Calculated properties

We ran rev-vdW-DF2 on monoclinic ZrPdSe4 (P2/m) (uniaxially strained by -1.2% along [001]) and found that its cell parameter a is 5.923 Å, its unit-cell parameter b is 3.774 Å, its length of lattice vector c is 6.044 Å, its ρ_calc is 6.319 g cm⁻³, its average nearest-neighbor distance ⟨d_NN⟩ is 2.599 Å and its shortest Se–neighbor distance in the first coordination shell is 2.559 Å.
We ran DFT (PBE) on hexagonal La2V3Ni9As7 (P-6) and found that its cell parameter a is 9.532 Å and its length of lattice vector c is 3.897 Å.
We ran DFT (PBEsol) on monoclinic ordered Si0.5Sn0.5 (Cm) (+3% equibiaxial strain in (001)) and found that its cell parameter a is 17.23 Å, its unit-cell parameter b is 4.697 Å, its length of lattice vector c is 8.441 Å, its ρ_calc is 5.650 g cm⁻³, its average nearest-neighbor distance ⟨d_NN⟩ is 2.669 Å and its shortest Si–neighbor distance in the first coordination shell is 2.469 Å.
We ran DFT (PBE) on rhombohedral YSc2Cr9 (R-3m) and found that its cell parameter a is 5.149 Å and its length of lattice vector c is 23.25 Å.
When tetragonal Sr2CaTi2O7 (I4mm) (uniaxially strained by -0.75% along [001]) is calculated with DFT (PBE), the cell parameter a is 3.929 Å, the length of lattice vector c is 20.00 Å, the ρ_calc is 4.551 g cm⁻³, the average nearest-neighbor distance ⟨d_NN⟩ is 2.091 Å, the shortest Ca–neighbor distance in the first coordination shell is 2.352 Å and the longest Ca bond length in the first coordination shell is 2.788 Å.
When monoclinic ordered Ge0.5Si0.5O2 (P21/c) (uniaxially strained by -1.5% along [001]) is calculated with DFT (PBEsol), the cell parameter a is 5.096 Å, the unit-cell parameter b is 4.352 Å, the length of lattice vector c is 5.041 Å, the ρ_calc is 5.327 g cm⁻³, the average nearest-neighbor distance ⟨d_NN⟩ is 1.786 Å and the shortest Si–neighbor distance in the first coordination shell is 1.764 Å.
When NiCo2CuAl2 (P-4m2) is calculated with DFT (PBEsol), the cell parameter a is 4.025 Å, the length of lattice vector c is 10.26 Å, the ρ_calc is 5.876 g cm⁻³ and the average nearest-neighbor distance ⟨d_NN⟩ is 2.344 Å.
We ran DFT (PBE) on monoclinic PtRuNi2Si4 (Pm) (+1.6% equibiaxial strain in (001)) and found that its cell parameter a is 5.540 Å, its unit-cell parameter b is 3.241 Å, its length of lattice vector c is 6.094 Å, its ρ_calc is 7.982 g cm⁻³, its average nearest-neighbor distance ⟨d_NN⟩ is 2.369 Å and its shortest Ni–neighbor distance in the first coordination shell is 2.320 Å.
When tetragonal ordered Cd0.8Hg0.2S (I-4m2) is calculated with DFT (PBE), the cell parameter a is 4.208 Å, the length of lattice vector c is 29.68 Å, the ρ_calc is 5.122 g cm⁻³, the average nearest-neighbor distance ⟨d_NN⟩ is 2.572 Å, the shortest Hg–neighbor distance in the first coordination shell is 2.594 Å and the longest Hg bond length in the first coordination shell is 2.594 Å. In the lab, Cd0.8Hg0.2S (phase not stated) shows a density of 5.492 g/cm³ (orthorhombic, X-ray density from lattice parameters).
When trigonal tungsten hemicarbide (W2C) (P-31m) is calculated with DFT (r2SCAN), the cell parameter a is 5.235 Å, the length of lattice vector c is 4.748 Å, the ρ_calc is 16.78 g cm⁻³, the average nearest-neighbor distance ⟨d_NN⟩ is 2.103 Å and the minimum W–neighbor distance d_min is 2.099 Å. When it is measured, a = 5.184, c = 4.721 Å (ε-Fe2N type, powder, quenched from 2370-2670 K, neutron diffraction). When W2C (β) is measured, the density is 17.2 g/cm³.
When monoclinic WPtS4 (C2/m) (at 3 GPa) is calculated with PBE+D3(BJ), the cell parameter a is 23.46 Å, the unit-cell parameter b is 3.344 Å, the length of lattice vector c is 5.646 Å, the ρ_calc is 7.812 g cm⁻³ and the average nearest-neighbor distance ⟨d_NN⟩ is 2.360 Å.
We ran PBE+D3(BJ) on monoclinic ordered W0.25Mo0.75Te2 (Pm) (at 8 GPa) and found that its cell parameter a is 6.183 Å, its unit-cell parameter b is 3.380 Å, its length of lattice vector c is 12.56 Å, its ρ_calc is 9.494 g cm⁻³, its average nearest-neighbor distance ⟨d_NN⟩ is 2.688 Å and its shortest W–neighbor distance in the first coordination shell is 2.672 Å.
We ran DFT (PBE) on orthorhombic WMo2 (Fmmm) and found that its cell parameter a is 3.170 Å, its unit-cell parameter b is 4.482 Å, its length of lattice vector c is 13.46 Å, its ρ_calc is 13.05 g cm⁻³, its average nearest-neighbor distance ⟨d_NN⟩ is 2.743 Å and its shortest W–neighbor distance in the first coordination shell is 2.745 Å.
We ran DFT (PBEsol) on TiPtIr2Si4 (Pm) (-1.5% uniaxial strain along [001]) and found that its cell parameter a is 5.432 Å, its unit-cell parameter b is 3.601 Å, its length of lattice vector c is 6.020 Å, its ρ_calc is 10.43 g cm⁻³, its average nearest-neighbor distance ⟨d_NN⟩ is 2.422 Å and its shortest Ir–neighbor distance in the first coordination shell is 2.360 Å.
We ran DFT (PBEsol) on tetragonal PbTiO3 (P4mm) (-1.6% biaxial strain in the (110) plane) and found that its cell parameter a is 3.849 Å, its ρ_calc is 8.112 g cm⁻³, its average nearest-neighbor distance ⟨d_NN⟩ is 1.992 Å, its shortest O–neighbor distance in the first coordination shell is 1.774 Å, its longest O bond length in the first coordination shell is 1.956 Å and its out-of-plane strain normal to (110) is 0.912 %. Measurements on unstrained PbTiO3 (macedonite, tetragonal, P4mm) find a = 3.889 Å. Measurements on unstrained PbTiO3 (tetragonal, P4mm) find a density of 7.94 g/cm³ (calculated from crystal structure).
When monoclinic HfZrTa3NbC6 (Cm) (uniaxially strained by +1.5% along [001]) is calculated with DFT (r2SCAN), the cell parameter a is 13.93 Å, the unit-cell parameter b is 3.194 Å, the length of lattice vector c is 6.516 Å, the ρ_calc is 11.52 g cm⁻³, the average nearest-neighbor distance ⟨d_NN⟩ is 2.232 Å and the shortest Nb–neighbor distance in the first coordination shell is 2.225 Å.
When monoclinic ordered In0.5Ga0.5As (Cm) (uniaxially strained by +2.4% along [010]) is calculated with DFT (PBEsol), the cell parameter a is 13.74 Å, the unit-cell parameter b is 4.248 Å, the length of lattice vector c is 11.63 Å, the ρ_calc is 5.417 g cm⁻³, the average nearest-neighbor distance ⟨d_NN⟩ is 2.501 Å and the shortest As–neighbor distance in the first coordination shell is 2.438 Å.
When tetragonal RuIn3 (P42/mnm) is calculated with DFT (r2SCAN), the cell parameter a is 7.030 Å, the length of lattice vector c is 7.307 Å, the ρ_calc is 8.195 g cm⁻³, the average nearest-neighbor distance ⟨d_NN⟩ is 2.672 Å, the shortest Ru–neighbor distance in the first coordination shell is 2.655 Å and the longest Ru bond length in the first coordination shell is 3.102 Å. In experiments on RuIn3 (P42/mnm), a = 6.995, c = 7.236 Å (powder X-ray diffraction).
When HoNi6In6 (P6/mmm) is calculated with DFT (PBE), the cell parameter a is 5.322 Å and the length of lattice vector c is 8.902 Å.
When hexagonal chromium disilicide (uniaxially strained by +2.4% along [0001]) is calculated with DFT (r2SCAN), the cell parameter a is 4.345 Å, the length of lattice vector c is 6.468 Å, the ρ_calc is 5.096 g cm⁻³, the average nearest-neighbor distance ⟨d_NN⟩ is 2.493 Å, the shortest Si–neighbor distance in the first coordination shell is 2.492 Å and the longest Si bond length in the first coordination shell is 2.514 Å. Experiment gives unstrained CrSi2 (C40, P6222) a density of 5 g/cm³ (pycnometry). Experiment gives unstrained CrSi2 (hexagonal C40, P6222) a = 4.428, c = 6.369 Å.
When rhombohedral lithium hexafluoroarsenate(V) (LiAsF6) (R-3) (-0.8% equibiaxial strain in (0001)) is calculated with DFT (r2SCAN) (remark: doubtful: two programs disagree under PBEsol), the cell parameter a is 4.849 Å. As measured, unstrained LiAsF6 (R-3) has a = 5.016, c = 13.028 Å (powder XRD).
When trigonal ordered ZrSe0.5Te1.5 (P3m1) (at 6 GPa) is calculated with PBE+D3(BJ), the cell parameter a is 3.671 Å, the length of lattice vector c is 12.79 Å, the ρ_calc is 7.164 g cm⁻³, the average nearest-neighbor distance ⟨d_NN⟩ is 2.784 Å and the mean Zr-site bond distance (CN = 6) is 2.804 Å.
When a sheet of TaNbSe2S2I4 is calculated with DFT (PBEsol), the cell parameter a is 7.056 Å, the unit-cell parameter b is 11.76 Å, the average nearest-neighbor distance ⟨d_NN⟩ is 2.536 Å, the geometric thickness (center to center of the outermost atoms) is 4.365 Å, the shortest Nb–neighbor distance in the first coordination shell is 2.478 Å and the longest Nb bond length in the first coordination shell is 2.942 Å.
When B2 ZrRh (at 4 GPa) is calculated with DFT (PBE), the cell parameter a is 3.269 Å, the ρ_calc is 9.226 g cm⁻³, the average nearest-neighbor distance ⟨d_NN⟩ is 2.831 Å and the mean Zr-site bond distance (CN = 8) is 2.831 Å. Experimentally, ZrRh (Pm-3m) at ambient pressure has a = 3.295 Å (diffraction).